Formula, Symmetry, System, Functional, Remark, Result, measured
perovskite YVO3, No. 62, -, MGGAC, -, maximum local spin moment 1.853 μB, "ordered moment 1.6 μB (distorted perovskite, below 71 K, for V, neutron scattering)"
cadmium mercury zinc telluride (Cd2Hg3Zn2Te7), No. 1, "gold at the mercury position (Au_Hg) (site 3 of 3), on 1 of 6 sublattice sites", PET-OMAD-S+D3(BJ) (machine-learned potential), -, substitutional energy 0.7 eV, -
Li-Au-Sn compound Li2AuSn2, No. 141, "(001) facet, t_film = 4.9 Å", PBEsol+D3, -, vacuum work function 3.3 eV, -
barium magnesium arsenide (BaMg2As2), No. 139, "(100) facet, t_film = 12.9 Å", HSE, -, calculated min. direct gap 0.999 eV, -
Ti-Rh-Ni compound TiRh2Ni, No. 123, "palladium at the nickel position (Pd_Ni), on 1 of 8 sublattice sites", BEEF-vdW, -, substitutional energy 0.1 eV, -
cerium sulfide (CeS2), No. 129, "iodine at the sulfur position (I_S) (8-fold site), on 1 of 16 sublattice sites", MGGAC, "doubtful: the cells may be in different spin or electronic states, so their differences needn't come from the stated change", total spin magnetic moment of the cell 6.277 μB, -
niobium gallium fluoride (NbGaF6), No. 149, "tungsten at the niobium position (W_Nb), on 1 of 6 sublattice sites", r²SCAN, doubtful: it includes the strain energy of another functional's geometry, substitutional energy 4.1 eV, -
Pd-Bi compound Pd2Bi, No. 36, "(010) facet, t_film = 18.2 Å", PET-MAD-S 1.6 (machine-learned potential), -, surface energy γ 0.8 J m⁻², -
ZnAlAsS, No. 160, "(11-20) facet, t_film = 3.9 Å", HISS, -, IP 6.6 eV, -
Bi2AsSe, No. 166, "(11-20) facet, t_film = 10.2 Å", r²SCAN, -, N(E) within ~0.2 eV of EF 0.195 states/eV per atom, -
Fe-Co compound Fe3Co4, No. 139, "(101) facet, t_film = 8.3 Å", GGA-PBEsol, -, calculated energy gap 0.0 eV, -
cobalt gallium germanide (Co6Ga5Ge), No. 65, "neutral cobalt vacancy (V_Co) (next to 6 Co, 7 Ga and 1 Ge), calculated in a cell of 36 atoms", GGA-PBEsol, -, N(E) within ~0.4 eV of EF 0.587 states/eV per atom; spin polarisation in the vicinity of the Fermi level 4.23 %; total spin magnetic moment of the cell 1.571 μB; maximum local spin moment 0.427 μB, -
magnesium cadmium tin oxide (Mg3CdSn2O8), No. 44, "neutral antisite cadmium on the magnesium sublattice (Cd_Mg) (6-fold site), relative to the pure elements, supercell of 28 atoms", r²SCAN, -, formation enthalpy 3.9 eV, -
indium tin oxide (In2SnO5), No. 63, "(001) facet, t_film = 5.2 Å", r²SCAN, -, IP 5.7 eV, -
CaCo2B2N, No. 139, "(100) facet, t_film = 5.1 Å", HSE12s, -, calculated energy gap 0.0 eV, -
GeC, No. 10, -, GGA-PBEsol, doubtful: it relaxed to a cell whose proportions differ from the given one's by over 8%, V/N 16 Å3/atom, -
Ba-Pt-Zn compound Ba2Pt3Zn6, No. 157, "neutral hydrogen interstitial (H_i), calculated in a cell of 33 atoms", DFT-LDA, -, N(E) within ~0.4 eV of EF 0.362 states/eV per atom, -
Rb2CdO2, Pbcn, "(001) surface, 9.4 Å film", SG4, -, electron affinity 1.7 eV, -
magnesium lanthanum antimonide (MgLaSb2), No. 129, "neutral lanthanum vacancy (V_La), relative to the pure elements, supercell of 64 atoms", MACE-MPA-0 (machine-learned potential), -, formation enthalpy 2.7 eV, -
Sn2SSe, No. 26, "two-dimensional crystal, 3-layer", HSE06@PBE, doubtful, IP 4.6 eV, -
Ba-Au-Ag-Ga compound BaAu2AgGa, No. 119, "(100) facet, t_film = 8.9 Å", HSE, doubtful, N(E) within ~0.2 eV of EF 0.363 states/eV per atom, -
Cs2AgAuCl4F2, No. 69, -, r2SCAN+D3(BJ), -, CBM effective mass 0.99 m0, -
Ga6AlAs4Sb3, No. 1, "phosphorus at the arsenic position (P_As) (site 2 of 4), on 1 of 8 sublattice sites", GGA-PBEsol, -, substitutional energy -0.1 eV, -
potassium gold selenide (KAuSe), No. 63, "(010) facet, t_film = 4.1 Å", SevenNet-l3i5 (machine-learned potential), -, surface energy γ 0.2 J m⁻², -